Simulation summary

## GaNbS2Se2 (Pm), 2D slab, 1-layer
r2SCAN+rVV10 results
remark: doubtful
electron affinity χ: 5.39 eV

## BP, 2D slab
GFN1-xTB (tight binding) results
maximum zone-centre phonon frequency ω_max of the modelled cell: 908.2 1/cm

## layered perovskite Sr2VO4, (001) facet, slab thickness = 6.4 Å
DFT-PBEsol results
vacuum work function: 1.90 eV

## Sb2SeTe2 (R-3m), 2D slab, 2-layer stack
PBE+D3(BJ) results
cleavage energy Ecl: 0.43 J m⁻²

## ordered Mg0.5Zn0.5O, slab cut parallel to the (11-20) plane, parent-cubic {110} orientation, thickness of about 8 Å, with replacement of the outermost zinc by mercury
HSE06@PBE results
E_vac − E_VBM: 6.27 eV

## CsCl-type RuAl, (110) facet, slab thickness = 10.6 Å
DFT-PBE results
E_surf: 2.26 J m⁻²

## MgSn3O4 (Cm), 2D slab, 1-layer
PBE+D3 results
remark: doubtful
E_vac − E_VBM: 3.34 eV

## ordered Sb2Se1.25S1.75 (Pm)
r2SCAN+D3(BJ) results
theoretical largest energy gap near the Fermi level: 1.225 eV
theoretical HOMO-LUMO gap: 1.225 eV

## ordered HfS0.5SeTe0.5 (Pm)
DFT (r2SCAN) results
remark: doubtful
density of states within about 0.2 eV of the Fermi energy: 0.046 states/eV per atom

## Gd2O3, slab cut parallel to the (0001) plane, about 12 Å thick, with selenium in place of the outermost oxygen
DFT-PBEsol results
E_vac − E_VBM: 6.26 eV

## diamond cubic Si, (111) facet, H-capped slab of thickness 6.3 Å
hybrid DFT (HSE06) results
E_vac − E_VBM: 5.34 eV

## YScAlN3 (P1), neutral Sc antisite on the Y site (site 2 of 2), 24-atom simulation cell, with respect to the elemental phases
WC results
remark: doubtful: it includes the strain energy of another functional's geometry
defect formation enthalpy ΔHf: -0.62 eV

## wurtzite ZnTe (P63mc), (10-10) surface, 11.3 Å film
DFT-PBE results
electron affinity χ: 3.62 eV
measured: ZnTe (cubic, F-43m): electron affinity = 3.53 eV (298 K)

## HfZr5N6 (C2/m)
DFT-PBEsol results
remark: without LO-TO splitting
highest-frequency Γ mode without LO–TO splitting: 510 1/cm

## Al2PAs (R3m), neutral As-on-Al antisite (next to 1 As and 3 P), 28-atom cell
HSE06+D3(BJ) results
theoretical largest energy gap near the Fermi level: 1.031 eV
theoretical HOMO-LUMO gap: 1.031 eV

## Ag2Ni3Sn2 (Cm)
DFT (r2SCAN) results
minimum interatomic distance: 2.413 Å

## α-GeSe (Pnma), 2D slab, 4-layer stack
HSE06@PBE results
theoretical minimum direct energy gap: 1.475 eV
measured: GeSe (Pnma): smallest direct gap = 1.52 eV (nanostructure, 4 layers, diffuse reflectance)

## HfSe2 (P2_1/c), (001) facet, slab thickness = 16.2 Å
DFT (r2SCAN) results
theoretical minimum direct energy gap: 1.291 eV
measured: bulk HfSe2 (1T, P-3m1): smallest direct gap = 2.02 eV (reflectivity)

## Ga3In2Sb5 (R3m), (11-20) surface, 4.4 Å film
DFT-PBEsol results
electron affinity χ: 3.85 eV

## Hf2ZrSTe4Se (Cm)
optB88-vdW results
theoretical band gap Eg: 0.00 eV

## Zr2Ag (I4/mmm), (001) facet, slab thickness = 11.9 Å
DFT-PBEsol results
E_surf: 2.47 J m⁻²

## WMo (Cmmm), (100) surface, 9.4 Å film
rev-vdW-DF2 results
density of states within about 0.2 eV of the Fermi energy: 1.208 states/eV per atom

## TiO2, (100) film, about 9 Å thick
DFT-PBE results
electron affinity χ: 5.28 eV

## ScAlSi2O7 (C2)
DFT (r2SCAN) results
mh* (harmonic average over directions): 2.506 mₑ

## GaAlO3 (R3c), (11-20) surface, 9.8 Å film
DFT-PBE results
theoretical band gap Eg: 2.28 eV
measured: GaAlO3 (alloy, R-3c): band gap = 6.45 eV (film, XPS energy-loss onset)

## YInAl6O12 (P1)
DFT (LDA) results
remark: doubtful: it includes the strain energy of another functional's geometry
formation energy from the elements: -3.18 eV/atom

## In5Al3P2Sb6 (Pm)
DFT-PBEsol results
mean interatomic distance between phosphorus and its 4 nearest neighbouring atoms: 2.518 Å

## rock-salt SnTe (Fm-3m), (001) surface, 9.4 Å film
WC results
remark: doubtful: it includes the strain energy of another functional's geometry
E_surf: 0.28 J m⁻²

## In2AlN3 (P3m1), substitutional C impurity at the N site (site 6 of 6), sublattice concentration 1/18
SevenNet-l3i5 (machine-learned potential) results
substitution energy: 2.86 eV

## MnPdGe (P-62m), (10-10) facet, slab thickness = 16.3 Å
DFT-PBEsol results
net magnetic moment μ: 1.15 μB per atom

## ordered BeCd0.5Zn0.5Te1.5Se0.5 (Cm)
PET-OMat-S (machine-learned potential) results
cell volume per atom: 25.8 Å^3/atom

## YSc2InN4 (I-4m2), (100) facet, slab thickness = 9.3 Å
RPBE results
remark: doubtful: it includes the strain energy of another functional's geometry
E_surf: 0.76 J m⁻²